DFT results

Calculations on the (110) surface of Nb5Cr4Fe (P4/mmm, no. 123) (slab thickness = 6.5 Å) with HSE06 yield a computed VBM–CBM gap of 0.00 eV. With PBEsol, we obtain for the (101) surface of Ir3Ge (I4/mcm) (6.6 Å film) a computed VBM–CBM gap of 0.00 eV. Calculations on Ni6TiGe4 (P-6m2) with HSEsol yield a computed VBM–CBM gap of 0.00 eV. With HSE06+D3, we obtain for CdBr2 (C2/m) a computed VBM–CBM gap of 4.08 eV. As measured, CdBr2 (R-3m) has an optical gap of 4.96 eV (lowest exciton absorption band).